Simulation summary

Crystal	Space group	Theory	Remark	Result	measured
Ir5MgB4	Immm, No. 71	r2SCAN	-	enthalpy of formation -0.3 eV/atom	-
NiCo3	P4/mmm, No. 123	r2SCAN	-	volumetric mass density 9.01 g/cm3; energy relative to the most stable decomposition products 67 meV atom⁻¹; atomization energy per atom 4.66 eV/atom; DOS at E_F 0.90 per eV per atom	-
CuBiF6	R-3, No. 148	HSE06	-	mean atomic volume 16 Å³ per atom	-
Y2KAsTe2	P-3m1, No. 164	PBE	-	volumetric mass density 4.78 g/cm3; energy relative to the most stable decomposition products 32 meV atom⁻¹; atomization energy per atom 4.28 eV/atom	-
powellite (MoCaO4)	-	r2SCAN	-	volumetric mass density 4.27 g/cm3; atomization energy per atom 5.93 eV/atom	density = 4.255 g/cm³ (tetragonal, X-ray density)
C15 HfFe2	Fd-3m	PBE	-	volumetric mass density 11.29 g/cm3; energy relative to the most stable decomposition products -98 meV atom⁻¹; atomization energy per atom 5.76 eV/atom; DOS at E_F 0.67 per eV per atom	-
NiK2P2	Cmcm, No. 63	PBE	-	mean atomic volume 25 Å³ per atom	volume = 24.76 Å³/atom (diffraction)
RbTiCl3	P-6m2	PBE	-	mean atomic volume 27 Å³ per atom	-
Ni2Sc9Te8	P-3m1	r2SCAN	-	enthalpy of formation -1.2 eV/atom	-
Mn4CsAs3	P4/mmm, No. 123	r2SCAN	-	mean atomic volume 24 Å³ per atom	-
ilmenite KSbO3	-	r2SCAN	-	mean atomic volume 15 Å³ per atom	volume = 15.11 Å³/atom (diffraction)
Fe2TiO5	C2/c	PBE+U	-	magnetic moment 0.0 μB/atom	-
Ni3Li5O8	P-1, No. 2	r2SCAN	the magnetic order is undecided	magnetic moment 0.0 μB/atom	-
SrVO3	I4/mcm	r2SCAN+U	-	mean atomic volume 11 Å³ per atom	SrVO3 (Pm-3m): volume = 11.33 Å³/atom (diffraction)
PbRbF3	R3c, No. 161	r2SCAN+rVV10	-	enthalpy of formation -2.7 eV/atom	-
Li15Sn2Si	P6/mmm	r2SCAN	-	magnetic moment 0.1 μB/atom	-
YLiS2	C2/m, No. 12	HSE06	-	magnetic moment 0.0 μB/atom	-
EuSi2O2N2	Cmc2_1, No. 36	r2SCAN	the magnetic order is undecided	maximum on-site magnetic moment 6.81 μ_B; net magnetization 0.95 T; energy of the lowest non-ferromagnetic order relative to the ferromagnetic state 0.0 meV per magnetic atom	-
Ti2WAl	P4/mmm	r2SCAN	-	volumetric mass density 7.90 g/cm3; energy relative to the most stable decomposition products -17 meV atom⁻¹; atomization energy per atom 5.53 eV/atom; DOS at E_F 0.53 per eV per atom	-
MnTc3V2	P-3m1, No. 164	r2SCAN	-	enthalpy of formation -0.3 eV/atom	-
BiZnCs	P6_3/mmc, No. 194	r2SCAN+rVV10	-	volumetric mass density 5.91 g/cm3; atomization energy per atom 2.05 eV/atom; DOS at E_F 0.017 per eV per atom	-
Hf6Rh3Au4Sn7	R3	r2SCAN	-	volumetric mass density 11.02 g/cm3; atomization energy per atom 5.10 eV/atom; DOS at E_F 0.55 per eV per atom	-
POI3	Pnma	PBE+D3	-	mean atomic volume 34 Å³ per atom	-
Be7FeCr4	P-3m1, No. 164	r2SCAN	-	maximum on-site magnetic moment 2.69 μ_B; net magnetization 0.28 T; Fermi-level spin polarization magnitude 11 %; energy of the lowest non-ferromagnetic order relative to the ferromagnetic state -184 meV per magnetic atom	-
Sn4PbTe5	I4/mmm, No. 139	r2SCAN+rVV10	-	mean atomic volume 32 Å³ per atom	-
AlIr2Gd6	Immm, No. 71	r2SCAN	-	volumetric mass density 9.55 g/cm3; energy relative to the most stable decomposition products 32 meV atom⁻¹; atomization energy per atom 5.22 eV/atom; DOS at E_F 0.75 per eV per atom	-
alpha-ScO2H	Pnma, No. 62	r2SCAN+rVV10	-	enthalpy of formation -2.9 eV/atom	ScO2H (orthorhombic): formation enthalpy = -1093.3 kJ/mol (298 K)
Si2O7S	C2, No. 5	HSE06	-	calculated minimum vertical gap between the valence and conduction bands 7.51 eV; volumetric mass density 2.29 g/cm3; energy relative to the most stable decomposition products -18 meV atom⁻¹	-
CsFeCl4	Cmcm	r2SCAN+U+rVV10	-	maximum on-site magnetic moment 3.96 μ_B; net magnetization 0.00 T; energy of the lowest non-ferromagnetic order relative to the ferromagnetic state -197 meV per magnetic atom	-
GaIrRuMn	F-43m, No. 216	r2SCAN	-	maximum on-site magnetic moment 3.45 μ_B; net magnetization 0.00 T; Fermi-level spin polarization magnitude 0.0 %; energy of the lowest non-ferromagnetic order relative to the ferromagnetic state -103 meV per magnetic atom	-
ReNiO4	C2/m, No. 12	r2SCAN	-	enthalpy of formation -1.6 eV/atom	-
TaTlSBr4	C2, No. 5	vdW-DF-cx	-	enthalpy of formation -0.9 eV/atom	-